Computed values

BaSrTi2O6 in Cm (+4.5% biaxial strain in the (001) plane, other dimensions held) was studied in PBEsol, where its mean nearest-neighbour (NN) spacing equals 2.036 Å, its shortest O–neighbor distance in the first coordination shell equals 1.842 Å and its longest O–neighbour distance in the first coordination sphere equals 2.291 Å.
In the lab, KBiO2 (C2/c) at ambient pressure shows a volume of 18.92 Å³/atom (diffraction). KBiO2 (potassium bismuth oxide) in R-3m, No. 166 (pressure: 2.5 GPa) was studied in BLYP, where its volume equals 18 Å³/atom.
Within LDA, GaInPSb in P3m1, No. 156 (remark: without LO-TO splitting) is found to have a highest optical phonon frequency at Γ of 338 cm⁻¹.
Within MACE-MPA-0 (machine-learned potential), Hf5N8Si in R-3m, No. 166 is found to have a volume of 12 Å³/atom.
ScBi2FeO6 (scandium bismuth iron oxide) in R3, No. 146 ((0001)-plane biaxial strain: -1%) was studied in HSE06, where its magnetic moment equals 0.5 Bohr magnetons per atom.
Within PBE, an isolated sheet of HfS2Se2Ti (+6% in-plane biaxial strain) (remark: doubtful) is found to have an electron affinity χ of 5.5 eV.
AlC3Nb4 MAX phase (under uniaxial strain of -1.5% in the [1-100] direction) was studied in r2SCAN, where its near-Fermi-level density of states (DOS, window half-width ≈ 0.4 eV) equals 0.274 states/eV per atom.
AuCdSi (gold cadmium silicide) in Fmmm, No. 69 was studied in AM05 (remark: doubtful: it includes the strain energy of another functional's geometry), where its formation energy equals 0.1 eV/atom.